Calculated properties

Q: What does PET-MAD-S 1.6 (machine-learned potential) give for Pb2TiSnO6 (No. 139)?
A: The atomic volume is 13 Å³/atom.

Task: estimate the GFN1-xTB (tight binding) result for SiGe (Pm).
Answer: atomic volume 23 Å³/atom

Task: estimate the PET-OMat-S (machine-learned potential) result for Nb2O5 (Pmmn) (-3% biaxial strain in the (010) plane).
Answer: atomic volume 14 Å³/atom
In the lab, unstrained Nb2O5 (C2/c) shows a volume of 11.91 Å³/atom (diffraction).

Q: What does PBE give for Mg2ZrTiO6 (P4/mmm)?
A: The atomic volume is 13 Å³/atom.

Q: What does PBE give for SnCO4 (No. 82) ((001) plane strained biaxially by -1.2%)?
A: The atomic volume is 13 Å³/atom.

Q: What does PET-OMat-S (machine-learned potential) give for CaB2SnO6 (No. 148)?
A: The atomic volume is 11 Å³/atom.
Experimentally, CaB2SnO6 (R-3) has a volume of 10.96 Å³/atom (diffraction).

Q: What does PET-OMat-S (machine-learned potential) give for Na2CoHfO4 (No. 12)?
A: The atomic volume is 12 Å³/atom.

Task: estimate the PBE+D3(BJ) result for Ga2SeS (No. 187) (-2.4% axial strain in the [11-20] direction).
Answer: atomic volume 23 Å³/atom

Task: estimate the SevenNet-0 (machine-learned potential) result for Zn2PtGa (No. 216).
Answer: atomic volume 15 Å³/atom

Q: What does PBEsol give for Ni4Cd3Ge3 (No. 10) (15 GPa)?
A: The atomic volume is 14 Å³/atom.

Q: What does r²SCAN give for HfTi3N4 (No. 166)?
A: The atomic volume is 10 Å³/atom.

Task: estimate the PBE result for CuWSe4 (No. 2).
Answer: atomic volume 22 Å³/atom

Task: estimate the PET-MAD-S 1.6 (machine-learned potential) result for perovskite barium metastannate ((111) plane strained biaxially by -1.5%).
Answer: atomic volume 14 Å³/atom
Experimentally, unstrained BaSnO3 (Pm-3m) has a volume of 13.87 Å³/atom (diffraction).

Q: What does r²SCAN give for antifluorite dilithium selenide ((110) plane strained biaxially by +1.5%)?
A: The atomic volume is 18 Å³/atom.
Experiment gives unstrained Li2Se (Fm-3m) a volume of 18.05 Å³/atom (diffraction).

Task: estimate the PBEsol result for Ba2LaTaO6 (No. 148) ((0001) plane strained biaxially by +2%).
Answer: atomic volume 16 Å³/atom

Q: What does PET-MAD-S 1.6+D3(BJ) (machine-learned potential) give for Hf3ZrSe8 (C2/m) (C2/m order)?
A: The atomic volume is 25 Å³/atom.

Q: What does PBE+U give for Na5VF9 (Pmc21)?
A: The atomic volume is 14 Å³/atom.

Q: What does PBE give for TiCo2Al (No. 123)?
A: The atomic volume is 12 Å³/atom.

Q: What does PBEsol give for HfGe4SiN8 (No. 12)?
A: The atomic volume is 10 Å³/atom.

Q: What does PET-MAD-S 1.6+D3(BJ) (machine-learned potential) give for β-gallium sesquioxide (No. 12)?
A: The atomic volume is 10 Å³/atom.
Experiment gives it a volume of 10.44 Å³/atom (273 K, diffraction).

Task: estimate the PET-OMat-S (machine-learned potential) result for Se (elemental selenium) (No. 51) ((010) plane strained biaxially by +1.5%) (remark: doubtful: it relaxed to a cell whose proportions differ from the given one's by over 8%).
Answer: atomic volume 26 Å³/atom
When unstrained Se (P21/c) is measured, the volume is 29.25 Å³/atom (150 K, diffraction).

Task: estimate the PET-OMat-S (machine-learned potential) result for In2Al5As5Sb2 (R3m) (+1% biaxial strain in the (0001) plane).
Answer: atomic volume 27 Å³/atom

Task: estimate the PET-OMat-S (machine-learned potential) result for MgZnSe2 (No. 74).
Answer: atomic volume 20 Å³/atom

Q: What does PET-OMat-S (machine-learned potential) give for AlIn (No. 166) (remark: doubtful: it relaxed to a cell whose proportions differ from the given one's by over 8%)?
A: The atomic volume is 22 Å³/atom.